Relaxed structures from a DFT study of interstitial Ta in AlN (P63mc)

They can include metastable forms and reference structures, such as a clean host or a free molecule. Learned potentials proposed many of the starting structures, and made any amorphous part.

A periodic cell (Al32N32Ta, charge -3, atomic moments summing to 0.9 μB), relaxed in r2SCAN with forces of up to 0.39 eV/Å left:
65
Lattice="7.7677 2.6908 -4.9791 -1.5535 8.0724 -4.9791 7.7677 2.6908 4.9791" pbc="T T T"
Ta 6.927 10.115 -8.363
N 4.575 9.997 -8.101
Al 3.174 8.922 -7.397
Al 5.766 8.54 -7.058
Al 7.617 9.91 -5.773
N 9.297 8.971 -5.551
N 10.803 11.71 -5.576
N 4.706 6.266 -5.45
N 7.749 6.278 -5.511
N 3.059 9.022 -5.465
N 6.117 8.919 -5.15
Al 10.845 9.909 -5.051
Al 7.77 4.479 -4.953
Al 3.149 7.202 -4.965
Al 9.311 7.18 -5.014
Al 12.355 12.607 -5.02
Al 4.632 4.502 -4.886
Al 4.588 9.926 -4.858
Al 6.226 7.109 -4.804
N 0.431 6.199 -4.087
N 10.88 9.909 -3.223
N 3.111 7.201 -3.052
N 9.291 7.151 -3.133
N 4.662 4.51 -2.993
N 7.757 4.533 -3.033
N 10.938 4.684 -3.015
N 6.203 7.143 -2.962
N 12.375 7.237 -3.006
N 13.935 9.635 -3.037
N 4.572 9.953 -3.003
N 1.623 4.358 -2.914
Al 9.387 8.967 -2.735
N 7.77 9.867 -2.708
Al 6.136 8.994 -2.599
Al 1.47 6.277 -2.544
Al 3.049 9.008 -2.469
Al 0.002 3.58 -2.426
Al 3.16 3.552 -2.39
Al 6.212 3.637 -2.396
Al 4.638 6.294 -2.418
Al 7.77 6.322 -2.412
Al 10.849 6.409 -2.375
Al 12.331 9.01 -2.397
Al 9.469 3.885 -2.275
N 9.692 8.923 -0.943
Al 7.942 9.758 -0.756
N 6.077 9.007 -0.669
N 1.557 0.959 -0.622
N 4.657 6.318 -0.556
N 13.941 6.341 -0.559
N 3.135 3.608 -0.518
N 6.197 3.643 -0.5
N 7.772 6.346 -0.538
N 10.84 6.337 -0.48
N 9.317 3.735 -0.385
Al 3.058 1.822 0.087
Al 4.635 4.556 0.087
Al 7.744 4.576 0.093
Al 10.885 4.56 0.125
Al 6.238 7.288 0.097
Al 9.242 7.403 0.148
N 7.737 4.484 1.96
N 10.943 4.473 1.987
Al 9.328 3.639 2.446
Al 6.16 3.661 2.546

A periodic cell (Al32N32Ta, charge -2, atomic moments summing to 0.5 μB), relaxed in r2SCAN with forces of up to 0.46 eV/Å left:
65
Lattice="7.7677 2.6908 -4.9791 -1.5535 8.0724 -4.9791 7.7677 2.6908 4.9791" pbc="T T T"
Ta 6.994 10.194 -8.413
N 4.612 9.878 -7.989
Al 3.067 8.973 -7.42
Al 5.899 8.613 -7.116
Al 7.631 9.935 -5.757
N 4.69 6.292 -5.494
N 7.737 6.277 -5.509
N 3.075 8.995 -5.514
N 9.301 8.988 -5.518
N 10.816 11.718 -5.546
N 6.073 8.898 -5.265
Al 3.119 7.185 -4.96
Al 9.307 7.172 -5.018
Al 10.863 9.92 -5.022
Al 12.378 12.595 -4.971
Al 4.621 4.514 -4.898
Al 7.759 4.478 -4.949
Al 4.582 9.917 -4.865
Al 6.215 7.114 -4.82
N 0.481 6.243 -4.093
N 10.93 9.943 -3.168
N 9.293 7.147 -3.141
N 4.676 4.492 -3.003
N 7.766 4.525 -3.02
N 10.967 4.68 -3.02
N 3.126 7.194 -3.046
N 6.202 7.151 -2.977
N 12.383 7.199 -3.022
N 13.882 9.686 -2.996
N 4.587 9.928 -3.012
N 1.599 4.374 -2.902
Al 9.393 8.967 -2.759
N 7.76 9.865 -2.735
Al 6.131 8.983 -2.554
Al 1.483 6.291 -2.533
Al -0.018 3.59 -2.415
Al 3.141 3.573 -2.395
Al 6.226 3.608 -2.386
Al 4.649 6.284 -2.412
Al 7.769 6.325 -2.412
Al 10.844 6.402 -2.383
Al 12.329 8.924 -2.414
Al 3.063 8.998 -2.448
Al 9.49 3.921 -2.253
N 9.689 8.904 -0.97
Al 7.961 9.745 -0.781
N 6.091 9.004 -0.651
N 1.549 0.945 -0.62
N 3.131 3.596 -0.526
N 6.199 3.63 -0.501
N 4.656 6.308 -0.543
N 10.831 6.346 -0.486
N 13.925 6.326 -0.538
N 7.753 6.353 -0.524
N 9.309 3.746 -0.375
Al 3.064 1.807 0.08
Al 4.634 4.533 0.072
Al 7.73 4.58 0.096
Al 10.877 4.576 0.117
Al 6.22 7.284 0.103
Al 9.233 7.406 0.148
N 7.704 4.5 1.966
N 10.891 4.5 1.974
Al 9.291 3.643 2.442
Al 6.158 3.628 2.558

A periodic cell (Al32N32Ta, charge -2, atomic moments summing to 0.6 μB), relaxed in r2SCAN with forces of up to 0.28 eV/Å left:
65
Lattice="7.7677 2.6908 -4.9791 -1.5535 8.0724 -4.9791 7.7677 2.6908 4.9791" pbc="T T T"
N 4.623 9.881 -8.069
N 7.692 9.911 -8.034
Al 6.186 8.996 -7.453
Al 3.15 8.933 -7.379
N 7.682 6.267 -5.666
N 9.29 9.082 -5.674
N 6.202 8.981 -5.561
N 10.737 11.79 -5.583
N 4.652 6.302 -5.536
N 3.157 8.96 -5.532
Al 9.21 7.249 -5.253
Al 7.768 4.539 -4.959
Al 3.088 7.176 -4.973
Al 6.215 7.196 -4.968
Al 4.669 9.897 -4.961
Al 10.839 9.891 -5.03
Al 12.404 12.598 -4.974
Al 4.686 4.539 -4.886
Al -0.043 7.199 -4.93
Al 7.74 9.842 -4.943
N 8.976 7.425 -3.419
Ta 10.824 6.571 -3.253
N 10.877 4.24 -3.202
N 1.448 4.542 -3.059
N 7.785 4.53 -3.076
N 3.103 7.155 -3.106
N 6.211 7.201 -3.084
N 4.699 9.86 -3.082
N 10.853 9.909 -3.136
N 13.919 9.945 -3.069
N 4.743 4.565 -2.979
N 7.752 9.901 -3.046
Al 3.084 3.597 -2.69
Al 1.499 6.33 -2.56
Al 3.138 8.95 -2.604
Al 6.26 3.607 -2.523
Al 9.318 3.641 -2.462
Al 4.673 6.348 -2.525
Al 7.817 6.322 -2.484
Al 12.369 8.946 -2.479
Al 6.232 8.971 -2.482
Al 9.338 8.961 -2.458
Al 11.317 5.49 -1.359
N 6.27 3.558 -0.675
N 3.087 3.659 -0.73
N 4.626 6.421 -0.686
N 7.723 6.294 -0.567
N 6.177 8.998 -0.582
N 1.496 0.9 -0.521
N 9.3 3.589 -0.518
N 13.987 6.317 -0.529
N 9.281 8.996 -0.549
Al 4.729 4.567 -0.272
Al 3.101 1.821 -0.084
Al 9.371 7.126 -0.082
Al 7.719 4.497 0.049
Al 6.171 7.202 0.03
N 10.924 6.071 0.317
Al 10.744 4.194 0.477
N 4.993 4.777 1.515
N 7.742 4.467 1.926
N 10.836 4.33 2.251
Al 7.678 6.282 2.423
Al 6.014 3.603 2.5
Al 9.198 3.548 2.623

A periodic cell (Al78N78Ta, charge -3, atomic moments summing to 0.9 μB), relaxed in r2SCAN with forces of up to 0.12 eV/Å left:
157
Lattice="10.8748 2.6908 4.9791 6.2141 5.3816 -9.9581 -1.5535 8.0724 9.9581" pbc="T T T"
Al 7.951 6.444 -7.307
N 10.869 6.282 -5.583
N 4.641 6.274 -5.536
N 7.792 6.443 -5.429
Al 12.432 7.162 -4.984
Al 4.595 4.48 -4.904
Al 6.189 7.201 -4.942
Al 9.367 7.225 -4.915
N 15.37 7.32 -3.247
N 7.77 9.808 -3.18
N 7.756 4.514 -3.116
N 6.185 7.202 -3.056
N 12.434 7.154 -3.086
N 10.876 9.861 -3.085
N 13.966 9.887 -3.084
N 4.616 4.524 -3.021
N 9.35 7.207 -3.039
Al 6.225 3.597 -2.601
Al 3.099 3.588 -2.483
Al 14.045 6.23 -2.491
Al 4.651 6.307 -2.458
Al 7.765 6.275 -2.544
Al 10.882 6.283 -2.494
Al 12.435 8.948 -2.496
Al 6.218 8.992 -2.476
Al 15.518 8.981 -2.462
Al 9.306 8.989 -2.44
N 8.033 11.644 -0.955
N 1.606 0.932 -0.773
N 4.572 11.71 -0.754
Al 6.384 12.478 -0.65
N 3.111 3.585 -0.594
N 6.208 3.591 -0.648
N 4.663 6.309 -0.57
N 7.761 6.303 -0.619
N 10.855 6.296 -0.603
N 13.918 6.299 -0.566
N 6.223 9.013 -0.603
N 9.283 9.011 -0.552
N 12.414 8.978 -0.59
N 10.923 11.664 -0.603
N 13.988 11.656 -0.601
Al 7.749 4.502 -0.076
Al 10.851 4.501 -0.069
Al 3.103 1.776 -0.004
Al 1.559 4.471 -0.014
Al 4.675 4.495 -0.039
Al 3.115 7.209 0.013
Al 6.23 7.227 -0.01
Al 9.295 7.211 -0.011
Al 12.392 7.189 0.006
Al 10.848 9.873 0.002
Al 13.964 9.87 0.015
Al 9.348 12.553 -0.044
Al 12.446 12.551 0.002
Al 4.747 9.984 0.102
Al 7.661 10.068 0.126
N 6.535 11.483 0.923
Ta 5.256 12.729 1.591
N 7.76 4.478 1.832
N 10.87 4.487 1.815
N 0.003 1.778 1.873
N 3.206 1.915 1.881
N 1.544 4.464 1.889
N 4.694 4.515 1.861
N 3.057 7.109 1.907
N 6.251 7.132 1.887
N 9.347 7.132 1.895
N 12.418 7.177 1.909
N 4.621 9.544 1.931
N 10.888 9.851 1.904
N 13.972 9.884 1.912
N 9.306 12.538 1.856
N 12.428 12.547 1.891
N 15.534 12.553 1.851
N 7.835 9.731 2.035
Al 9.312 3.605 2.404
Al 4.679 6.294 2.446
Al 7.625 11.666 2.444
Al 12.409 14.351 2.431
Al 6.22 3.585 2.453
Al 3.157 3.655 2.467
Al 1.52 6.245 2.473
Al 7.785 6.253 2.466
Al 10.881 6.254 2.48
Al 3.01 8.911 2.491
Al 6.244 8.909 2.525
Al 9.361 8.914 2.522
Al 12.433 8.973 2.497
Al 10.844 11.65 2.467
Al 13.991 11.678 2.515
Al 9.32 14.335 2.46
Al 4.232 11.134 2.92
N -0.026 3.587 4.345
N 9.3 3.64 4.272
N 4.691 6.259 4.346
N 12.391 14.341 4.314
N 3.143 3.614 4.359
N 6.224 3.579 4.368
N 10.895 6.238 4.38
N 1.539 6.251 4.38
N 7.779 6.263 4.374
N 3.078 8.912 4.399
N 6.202 8.929 4.439
N 9.355 8.924 4.425
N 12.439 8.97 4.394
N 7.781 11.627 4.392
N 10.859 11.649 4.362
N 14.008 11.697 4.402
Al 6.116 12.572 4.547
N 4.538 11.513 4.751
Al 1.55 4.431 4.914
Al 10.907 4.397 4.941
Al 3.133 7.138 4.901
Al 1.564 9.88 4.937
Al 7.771 9.853 4.946
Al 12.419 12.555 4.937
Al 13.913 15.308 4.855
Al 4.682 4.486 4.97
Al 7.779 4.475 4.969
Al 6.233 7.145 4.976
Al 9.34 7.135 4.972
Al 10.878 9.864 4.972
Al 9.291 12.549 4.954
Al 4.642 9.729 5.13
N 3.19 7.187 6.756
N 1.588 9.882 6.823
N 12.343 12.503 6.815
N 0.015 7.165 6.857
N 6.232 7.155 6.872
N 9.32 7.161 6.87
N 7.761 9.852 6.867
N 10.857 9.851 6.874
N 9.299 12.563 6.862
N 4.667 9.797 6.982
Al 1.669 6.227 7.221
Al 0.013 9.023 7.33
Al 10.866 6.244 7.434
Al 9.306 8.96 7.437
Al 7.713 11.681 7.383
Al 10.828 11.65 7.435
Al 4.678 6.271 7.461
Al 7.77 6.27 7.465
Al 3.096 8.936 7.467
Al 6.233 8.939 7.477
N 9.316 8.97 9.344
N 7.757 11.669 9.308
N 10.866 11.657 9.344
N 3.106 8.968 9.354
N 6.224 8.953 9.362
Al 9.32 7.171 9.927
Al 4.658 9.878 9.904
Al 7.755 9.888 9.891
Al 10.868 9.864 9.914
N 4.657 9.867 11.81
N 7.737 9.886 11.771
Al 9.256 8.961 12.338

A periodic cell (Al78N78Ta, charge -2, atomic moments summing to 0.6 μB), relaxed in r2SCAN:
157
Lattice="10.8748 2.6908 4.9791 6.2141 5.3816 -9.9581 -1.5535 8.0724 9.9581" pbc="T T T"
Al 7.996 6.482 -7.264
N 10.874 6.295 -5.579
N 4.65 6.279 -5.525
N 7.799 6.447 -5.402
Al 12.429 7.187 -4.999
Al 4.58 4.495 -4.9
Al 6.192 7.217 -4.933
Al 9.377 7.245 -4.904
N 7.741 4.513 -3.168
N 7.771 9.806 -3.191
N 15.47 7.15 -3.071
N 12.403 7.188 -3.098
N 10.875 9.883 -3.082
N 13.998 9.853 -3.084
N 4.616 4.521 -3.023
N 6.182 7.213 -3.048
N 9.344 7.22 -3.031
Al 6.216 3.603 -2.567
Al 7.76 6.288 -2.55
Al 3.096 3.59 -2.471
Al 4.651 6.311 -2.461
Al 10.864 6.294 -2.487
Al 13.934 6.285 -2.501
Al 6.219 9.007 -2.472
Al 12.427 8.977 -2.49
Al 15.551 8.946 -2.441
Al 9.306 9.007 -2.432
N 8.092 11.616 -1.006
N 1.599 0.914 -0.766
N 4.6 11.7 -0.76
Al 6.433 12.443 -0.753
N 3.106 3.584 -0.587
N 6.213 3.599 -0.637
N 4.665 6.31 -0.576
N 7.762 6.306 -0.627
N 10.858 6.3 -0.6
N 13.93 6.293 -0.599
N 6.221 9.03 -0.589
N 12.421 8.979 -0.588
N 10.934 11.673 -0.598
N 13.991 11.658 -0.604
N 9.289 9.016 -0.545
Al 7.751 4.514 -0.059
Al 10.84 4.505 -0.06
Al 3.095 1.769 0.013
Al 1.554 4.471 -0.008
Al 4.671 4.498 -0.036
Al 3.112 7.199 -0.004
Al 6.231 7.235 -0.02
Al 9.297 7.219 -0.009
Al 12.395 7.189 0.005
Al 10.854 9.882 0.007
Al 13.968 9.879 0.016
Al 9.354 12.557 -0.041
Al 4.724 9.983 0.075
Al 7.682 10.084 0.122
N 6.643 11.578 0.884
Ta 5.365 12.858 1.479
N 7.76 4.5 1.844
N 10.857 4.491 1.826
N 15.533 12.556 1.849
N 0.025 1.77 1.899
N 3.236 1.944 1.893
N 1.547 4.473 1.894
N 4.703 4.531 1.859
N 3.067 7.106 1.893
N 9.345 7.149 1.896
N 6.238 7.174 1.878
N 12.422 7.177 1.903
N 4.577 9.652 1.949
N 10.892 9.865 1.91
N 13.972 9.887 1.914
N 9.335 12.555 1.866
N 12.441 12.564 1.903
N 7.826 9.759 2.04
Al 9.301 3.608 2.428
Al 4.691 6.299 2.443
Al 7.651 11.704 2.444
Al 6.222 3.6 2.458
Al 3.168 3.675 2.47
Al 1.521 6.249 2.475
Al 7.777 6.282 2.465
Al 10.876 6.262 2.482
Al 3.024 8.872 2.469
Al 6.229 8.949 2.517
Al 9.356 8.934 2.518
Al 12.431 8.975 2.496
Al 10.863 11.664 2.48
Al 13.994 11.681 2.514
Al 9.336 14.349 2.464
Al 12.426 14.365 2.46
Al 4.396 11.291 2.828
N -0.023 3.594 4.345
N 9.274 3.627 4.305
N 4.692 6.28 4.337
N 3.146 3.627 4.361
N 6.215 3.6 4.37
N 10.889 6.237 4.383
N 1.546 6.266 4.386
N 7.775 6.281 4.373
N 9.354 8.942 4.423
N 3.07 8.954 4.356
N 6.191 8.955 4.428
N 12.435 8.969 4.392
N 7.772 11.654 4.391
N 10.875 11.668 4.385
N 14.007 11.697 4.411
N 12.421 14.368 4.362
N 4.494 11.537 4.655
Al 6.133 12.59 4.683
Al 1.552 4.437 4.908
Al 10.893 4.395 4.947
Al 3.141 7.171 4.882
Al 1.55 9.881 4.94
Al 7.77 9.868 4.936
Al 13.973 15.299 4.931
Al 4.677 4.509 4.973
Al 7.767 4.493 4.965
Al 9.34 7.149 4.972
Al 6.231 7.167 4.973
Al 10.881 9.872 4.974
Al 9.298 12.565 4.955
Al 12.433 12.574 4.962
Al 4.627 9.762 5.093
N 3.207 7.221 6.73
N 1.583 9.89 6.821
N 0.026 7.166 6.875
N 6.242 7.161 6.868
N 9.327 7.165 6.869
N 7.764 9.864 6.858
N 10.867 9.87 6.878
N 9.308 12.576 6.864
N 12.393 12.552 6.87
N 4.663 9.827 6.951
Al 1.701 6.228 7.177
Al 0.005 9.035 7.336
Al 10.87 6.244 7.435
Al 9.31 8.968 7.434
Al 7.719 11.686 7.378
Al 10.84 11.666 7.448
Al 4.68 6.292 7.465
Al 7.781 6.263 7.459
Al 3.099 8.954 7.468
Al 6.23 8.952 7.464
N 9.315 8.979 9.346
N 7.746 11.682 9.298
N 3.107 8.976 9.357
N 6.221 8.964 9.353
N 10.858 11.664 9.356
Al 9.32 7.176 9.922
Al 4.661 9.882 9.92
Al 7.749 9.898 9.89
Al 10.866 9.869 9.92
Al 6.239 7.182 9.963
N 4.676 9.879 11.828
N 7.739 9.898 11.772
Al 9.251 8.964 12.329

A periodic cell (Al32N32Ta, charge -3, atomic moments summing to 1 μB), relaxed in r2SCAN with forces of up to 0.33 eV/Å left:
65
Lattice="7.7677 2.6908 -4.9791 -1.5535 8.0724 -4.9791 7.7677 2.6908 4.9791" pbc="T T T"
N 4.62 9.88 -8.075
N 7.694 9.914 -8.051
Al 3.154 8.925 -7.36
Al 6.199 9.006 -7.443
N 7.689 6.271 -5.673
N 9.291 9.026 -5.723
N 10.791 11.829 -5.684
N 6.242 9.005 -5.55
N 4.676 6.299 -5.526
N 3.183 8.964 -5.513
Al 9.216 7.241 -5.233
Al 7.753 4.547 -4.964
Al 3.101 7.167 -4.987
Al 6.231 7.211 -4.96
Al 4.7 9.911 -4.973
Al 10.743 9.952 -4.984
Al 12.4 12.603 -4.993
Al 4.646 4.503 -4.932
Al -0.046 7.194 -4.938
Al 7.831 9.9 -4.929
N 8.962 7.453 -3.406
Ta 10.812 6.587 -3.195
N 1.456 4.53 -3.099
N 7.758 4.54 -3.091
N 3.102 7.151 -3.129
N 6.195 7.203 -3.074
N 4.707 9.876 -3.102
N 10.888 9.878 -3.066
N 13.93 9.95 -3.064
N 4.725 4.569 -2.995
N 7.732 9.908 -3.01
Al 3.081 3.583 -2.701
Al 1.502 6.311 -2.589
Al 3.157 8.945 -2.644
Al 6.237 3.616 -2.53
Al 9.304 3.655 -2.499
Al 4.654 6.345 -2.51
Al 7.815 6.33 -2.48
Al 12.401 8.944 -2.457
Al 6.223 8.974 -2.48
Al 9.326 8.983 -2.439
Al 11.256 5.379 -1.334
N 6.253 3.579 -0.677
N 3.096 3.668 -0.695
N 4.581 6.444 -0.662
N 9.282 3.642 -0.588
N 7.697 6.308 -0.57
N 6.171 9.001 -0.581
N 1.481 0.903 -0.505
N 13.99 6.321 -0.542
N 9.282 8.999 -0.539
Al 4.711 4.594 -0.251
Al 3.102 1.824 -0.11
Al 9.404 7.087 -0.13
Al 7.726 4.512 0.024
Al 6.147 7.211 0.03
N 10.93 5.989 0.341
Al 10.781 4.024 0.53
N 4.985 4.761 1.541
N 3.119 1.563 1.765
N 7.748 4.471 1.912
N 10.839 4.354 2.336
Al 7.697 6.288 2.409
Al 6.029 3.6 2.503
Al 9.195 3.558 2.639

A periodic cell (Al78N78Ta, charge -2, atomic moments summing to 0.6 μB), relaxed in r2SCAN:
157
Lattice="10.8748 2.6908 4.9791 6.2141 5.3816 -9.9581 -1.5535 8.0724 9.9581" pbc="T T T"
Al 7.724 6.266 -7.561
N 7.707 6.256 -5.691
N 10.865 6.347 -5.696
N 4.66 6.289 -5.576
Al 9.22 7.241 -5.223
Al 12.52 7.24 -5.198
Al 4.691 4.5 -4.985
Al 7.803 4.506 -5.002
Al 6.221 7.173 -4.992
N 9.009 7.392 -3.399
N 12.797 7.479 -3.423
Ta 10.883 6.554 -3.235
N 4.687 4.491 -3.074
N 7.785 4.485 -3.096
N 6.2 7.168 -3.091
N 7.771 9.903 -3.088
N 10.87 9.886 -3.133
N 15.536 7.126 -3.02
N 13.97 9.935 -3.034
Al 3.135 3.603 -2.476
Al 6.236 3.604 -2.512
Al 4.667 6.292 -2.503
Al 7.825 6.295 -2.51
Al 13.802 6.264 -2.463
Al 6.24 8.961 -2.509
Al 9.347 8.954 -2.481
Al 12.405 8.969 -2.459
Al 15.501 8.952 -2.513
Al 11.321 5.44 -1.35
N 3.123 3.582 -0.588
N 6.231 3.591 -0.61
N 4.666 6.295 -0.607
N 7.773 6.274 -0.602
N 6.221 8.971 -0.602
N 9.323 8.962 -0.578
N 7.768 11.65 -0.604
N 10.868 11.642 -0.621
N 4.653 11.661 -0.588
N 13.994 11.681 -0.596
N 1.584 0.863 -0.506
N 14.012 6.294 -0.522
N 12.439 8.981 -0.546
Al 9.416 7.1 -0.084
Al 3.118 1.797 0.001
Al 4.67 4.503 -0.047
Al 7.778 4.497 -0.006
Al 3.115 7.189 -0.005
Al 6.235 7.177 -0.011
Al 7.777 9.849 0.002
Al 4.667 9.862 -0.004
Al 10.869 9.852 0.006
Al 13.995 9.882 -0.004
Al 6.214 12.52 0.02
Al 9.322 12.545 -0.029
Al 12.42 12.529 -0.032
Al 12.465 7.202 0.101
N 10.947 6.019 0.328
Al 10.764 4.161 0.485
N -0.033 1.797 1.847
N 1.538 4.483 1.836
N 4.662 4.512 1.827
N 3.096 1.806 1.875
N 7.794 4.485 1.885
N 3.117 7.176 1.894
N 6.216 7.177 1.892
N 9.27 7.213 1.921
N 4.678 9.855 1.899
N 7.767 9.879 1.897
N 10.872 9.871 1.9
N 13.995 9.891 1.896
N 6.213 12.527 1.889
N 12.428 12.53 1.852
N 9.325 12.559 1.858
N 15.551 12.564 1.888
N 12.511 7.245 2.007
N 10.839 4.284 2.272
Al 10.877 6.258 2.327
Al 3.103 3.624 2.394
Al 6.205 3.624 2.407
Al 12.434 14.312 2.419
Al 9.32 14.361 2.417
Al 1.57 6.254 2.46
Al 4.668 6.286 2.47
Al 7.777 6.288 2.494
Al 3.124 8.972 2.482
Al 6.229 8.969 2.486
Al 9.314 8.969 2.488
Al 12.444 9.013 2.512
Al 4.656 11.648 2.508
Al 7.774 11.666 2.479
Al 10.872 11.66 2.468
Al 13.995 11.67 2.476
Al 9.216 3.494 2.642
N 3.091 3.673 4.256
N 6.197 3.668 4.256
N 10.867 6.278 4.329
N 10.885 11.666 4.348
N 12.477 14.314 4.273
N 0.01 3.593 4.365
N 1.547 6.3 4.368
N 4.656 6.303 4.367
N 7.762 6.273 4.397
N 3.083 8.982 4.393
N 6.216 8.977 4.389
N 9.319 8.987 4.396
N 12.434 9.001 4.4
N 4.687 11.657 4.405
N 7.783 11.673 4.358
N 13.991 11.667 4.372
N 9.241 3.542 4.495
Al 4.65 4.485 4.925
Al 10.842 4.482 4.913
Al 9.331 7.172 4.942
Al 12.406 7.178 4.91
Al 1.563 4.491 4.972
Al 7.708 4.481 5.04
Al 3.105 7.182 4.963
Al 6.218 7.178 4.968
Al 1.541 9.893 5.009
Al 4.66 9.873 4.973
Al 7.774 9.892 4.985
Al 10.871 9.882 4.969
Al 9.34 12.592 4.964
Al 12.421 12.57 4.953
Al 13.944 15.205 5.058
N 9.335 12.276 6.809
N 12.474 12.525 6.845
N 0.006 7.173 6.867
N 3.104 7.188 6.866
N 6.203 7.181 6.868
N 9.327 7.192 6.857
N 7.742 9.846 6.888
N 10.904 9.825 6.872
N 1.53 9.859 6.907
N 4.652 9.871 6.873
Al 4.657 6.271 7.437
Al 10.871 6.271 7.43
Al 6.201 8.96 7.448
Al 9.323 8.976 7.442
Al 10.934 11.616 7.384
Al 1.559 6.274 7.458
Al 7.778 6.312 7.462
Al 3.108 8.973 7.458
Al 7.766 11.656 7.486
Al 0.048 8.905 7.595
N 6.196 8.943 9.345
N 3.111 8.966 9.354
N 9.323 8.968 9.353
N 7.768 11.616 9.419
N 10.774 11.723 9.389
Al 9.338 7.173 9.948
Al 7.743 9.808 9.938
Al 4.664 9.869 9.921
Al 10.872 9.856 9.939
N 7.766 9.839 11.83
N 4.674 9.877 11.807
Al 9.32 8.965 12.454

A periodic cell (Al32N32Ta, charge -2, atomic moments summing to 0.6 μB), relaxed in r2SCAN with forces of up to 0.50 eV/Å left:
65
Lattice="7.7677 2.6908 -4.9791 -1.5535 8.0724 -4.9791 7.7677 2.6908 4.9791" pbc="T T T"
N 7.831 9.956 -8.14
N 4.793 9.793 -8
Al 6.476 8.757 -7.486
Al 3.204 8.932 -7.455
N 6.248 8.887 -5.565
N 9.368 8.926 -5.592
N 3.17 8.951 -5.555
N 4.617 6.216 -5.518
N 10.937 11.606 -5.547
N 7.623 6.153 -5.38
Al 0.007 7.232 -5.002
Al 4.722 9.822 -4.969
Al 7.805 9.788 -5.033
Al 10.889 9.79 -5.016
Al 4.627 4.419 -4.865
Al 7.768 4.415 -4.874
Al 3.089 7.152 -4.943
Al 6.163 7.15 -4.872
Al 12.469 12.498 -4.899
N 3.194 7.215 -3.071
N 4.684 9.838 -3.061
N 13.621 9.754 -3.121
N 7.695 9.945 -3.142
N 10.821 9.877 -3.144
N 10.936 4.433 -3.04
N 4.952 4.451 -3.003
N 7.876 4.458 -3.008
N 12.45 7.129 -2.98
N 6.214 7.183 -3.012
Al 1.632 6.187 -2.702
N 9.337 7.224 -2.658
Al 9.255 9.09 -2.654
Al 9.401 3.555 -2.467
N 0.401 4.837 -2.542
Al 4.681 6.228 -2.464
Al 7.763 6.25 -2.49
Al 10.894 6.213 -2.52
Al 6.234 8.973 -2.464
Al 6.406 3.496 -2.412
Al 3.159 8.944 -2.449
Al 12.214 8.904 -2.434
Al 3.53 3.559 -2.202
Al 1.514 4.344 -0.91
N 9.302 9.278 -0.808
Al 9.38 7.44 -0.708
N 1.559 0.955 -0.579
N 9.367 3.501 -0.601
N 4.673 6.207 -0.595
N 10.921 6.175 -0.585
N 7.742 6.259 -0.573
N 6.249 8.942 -0.571
N 6.301 3.546 -0.521
N 13.988 6.208 -0.52
N 3.258 3.533 -0.35
Al 10.914 4.397 -0.004
Al 7.853 4.465 0.03
Al 6.192 7.126 0.025
Al 3.161 1.743 0.058
Al 4.762 4.471 0.122
Ta 9.365 6.316 1.396
N 10.987 4.486 1.907
N 7.692 4.471 1.957
Al 9.342 3.683 2.524
Al 6.199 3.498 2.573
Al 7.175 6.102 2.743

A periodic cell (Al32N32Ta, charge -2, atomic moments summing to 0.5 μB), relaxed in r2SCAN with forces of up to 0.56 eV/Å left:
65
Lattice="7.7677 2.6908 -4.9791 -1.5535 8.0724 -4.9791 7.7677 2.6908 4.9791" pbc="T T T"
N 7.725 9.876 -8.217
N 4.702 9.866 -8.033
Al 6.263 8.908 -7.492
Al 3.157 8.993 -7.444
Ta 8.473 9.446 -5.957
N 4.778 6.215 -5.594
N 3.106 8.977 -5.581
N 6.107 8.994 -5.565
N 7.777 6.19 -5.473
N 10.943 11.672 -5.471
Al 3.21 7.154 -5.166
Al 6.278 7.201 -4.971
Al 7.767 4.425 -4.933
Al 9.352 6.964 -4.854
Al 4.565 9.915 -4.893
Al 11.062 9.922 -4.851
Al 12.467 12.566 -4.933
N 9.735 8.717 -4.809
Al 6.941 10.328 -4.41
N 1.669 4.345 -3.313
N 3.271 7.122 -3.311
N 4.7 4.446 -3.097
N 7.776 4.427 -3.053
N 10.902 4.465 -3.109
Al 1.671 6.194 -3.055
N 6.254 7.163 -3.074
N 12.443 7.154 -3.103
N 14.003 9.831 -3.109
N 4.549 9.788 -2.976
N 9.343 7.015 -2.934
N 11.014 9.907 -2.932
N 7.689 9.897 -2.783
Al 9.366 8.93 -2.749
Al 3.142 3.549 -2.536
Al 6.235 3.561 -2.461
Al 9.386 3.555 -2.513
Al 4.699 6.244 -2.537
Al 7.758 6.202 -2.467
Al 10.948 6.202 -2.475
Al 12.521 8.924 -2.473
Al 0.102 3.82 -2.384
Al 2.942 8.743 -2.383
Al 6.112 8.904 -2.382
N 3.113 3.511 -0.632
N 6.113 3.631 -0.6
N 9.233 3.646 -0.585
N 10.975 6.187 -0.615
N 14.017 6.244 -0.586
N 4.718 6.29 -0.632
N 7.748 6.252 -0.603
N 9.375 8.924 -0.626
N 1.573 0.914 -0.539
N 6.197 8.921 -0.54
Al 9.378 7.075 -0.188
Al 7.782 9.843 -0.14
Al 3.138 1.755 0.011
Al 10.872 4.394 0.008
Al 4.589 4.511 -0.022
Al 6.252 7.145 0.01
Al 12.475 7.133 -0.006
Al 7.665 4.52 0.084
N 10.894 4.434 1.905
N 7.768 4.598 2.002
Al 6.243 3.556 2.493
Al 9.315 3.686 2.598
